When Zr2Pt2Te3Se5 (#6) (+0.8% uniaxial deformation along [010]) is calculated with rev-vdW-DF2, the volume per atom is 25.1 Å3/atom.
When FeRu5Sn6 (#12) is calculated with PBEsol, the volume per atom is 19.1 Å3/atom.
When CuAgGeS3 (#8) (-2.25% (001) biaxial strain) is calculated with PBEsol, the volume per atom is 19.3 Å3/atom.
When MgHg2S3 (Cc) is calculated with r2SCAN, the volume per atom is 24.8 Å3/atom.
Measurements on unstrained CaO (Fm-3m) find a volume of 13.94 Å³/atom (298 K, diffraction). We ran rigid-ion Morse (force field) on lime (calcium oxide) (-2.4% uniaxial deformation along [110]) and found that its volume per atom is 13.5 Å3/atom.
As measured, unstrained C5H4N2O2 (P21/m) has a volume of 10.17 Å³/atom (293 K, diffraction). We ran optB88-vdW on C5H4N2O2 (#11) (-3% uniaxial deformation along [010]) and found that its volume per atom is 9.3 Å3/atom.
We ran r2SCAN on LaBiO2 (R-3m) and found that its volume per atom is 21.1 Å3/atom.
We ran PBEsol on YSc2In2N5 (I4/mmm) and found that its volume per atom is 12.5 Å3/atom.
When CaNi5AlGa (#63) is calculated with PBEsol, the volume per atom is 12.8 Å3/atom.
When digadolinium carbide (#166) (-3% uniaxial deformation along [0001]) is calculated with PBEsol, the volume per atom is 22.2 Å3/atom.
When ScNb2O6 (#4) (+1% uniaxial deformation along [100]) is calculated with PBEsol, the volume per atom is 11.8 Å3/atom.
When Ti7Rh6 (#166) is calculated with MACE-MPA-0 (machine-learned potential), the volume per atom is 15.6 Å3/atom.
When MoWO6 (P4mm) is calculated with PBEsol, the volume per atom is 13.9 Å3/atom.
As measured, C24H12 (P21/c) at ambient pressure has a volume of 9.85 Å³/atom (diffraction). We ran PET-MAD-S 1.6+D3(BJ) (machine-learned potential) on C24H12 (P21/c) (at 4 GPa) (remark: doubtful: it relaxed to a cell whose proportions differ from the given one's by over 8%) and found that its volume per atom is 8.0 Å3/atom.
When UCoSb (#216) is calculated with r2SCAN (remark: doubtful), the volume per atom is 21.1 Å3/atom.
In experiments on LiCN (Pnma), the volume is 17.69 Å³/atom (diffraction). When lithium cyanide (#59) is calculated with MACE-MPA-0 (machine-learned potential), the volume per atom is 11.3 Å3/atom.
We ran r2SCAN on In3AlGa2P3Sb3 (P31m) (P31m order with 67% unlike pairs) and found that its volume per atom is 27.3 Å3/atom.
When Co9AgCu2 (#2) (-1.5% (001) biaxial strain) is calculated with MACE-MPA-0 (machine-learned potential), the volume per atom is 11.6 Å3/atom.
When Ti6CuTeSe (#174) is calculated with r2SCAN+SOC, the volume per atom is 16.7 Å3/atom.
When Cs2LiVI6 (#164) (+2% uniaxial deformation along [0001]) is calculated with vdW-DF2, the volume per atom is 42.5 Å3/atom.
We ran r2SCAN on HfVMo2N4 (#156) (+1% (0001) biaxial strain) and found that its volume per atom is 10.3 Å3/atom.
When TlBiSTe (#160) is calculated with WC, the volume per atom is 29.7 Å3/atom.
When YIr2In (#194) (+1.5% uniaxial deformation along [1-100]) is calculated with r2SCAN, the volume per atom is 19.9 Å3/atom.
When Tl6OSe2 (#164) is calculated with PBEsol, the volume per atom is 26.2 Å3/atom.
When Sn3S4Te2 (P3m1) (+1% biaxial strain in the (0001) plane) is calculated with SCAN+rVV10, the volume per atom is 26.3 Å3/atom.
When Zr5Ti3Co2Ag6 (#107) (P = 10 GPa) is calculated with EAM (force field), the volume per atom is 17.0 Å3/atom.
In the lab, Si (Fd-3m) shows a volume of 20.02 Å³/atom (300 K, diffraction). When silicon-I is calculated with PBEsol, the volume per atom is 20.1 Å3/atom.
When TiSn3S6Se2 (#5) (+0.8% (100) biaxial strain) is calculated with PET-OMat-S (machine-learned potential), the volume per atom is 24.5 Å3/atom.
Measurements on unstrained NaCuSe (P4/nmm) find a volume of 19.11 Å³/atom (diffraction). When NaCuSe (#67) (-2% (001) biaxial strain) is calculated with MACE-MPA-0 (machine-learned potential) (remark: doubtful: it relaxed to a cell whose proportions differ from the given one's by over 8%), the volume per atom is 25.4 Å3/atom.
When In3BP2Sb2 (#6) is calculated with SevenNet-l3i5 (machine-learned potential), the volume per atom is 23.7 Å3/atom.
When MnFe2 (#69) (+0.8% (001) biaxial strain) is calculated with MEAM (force field), the volume per atom is 12.0 Å3/atom.
When Xe (Im-3m) is calculated with rev-vdW-DF2, the volume per atom is 61.2 Å3/atom.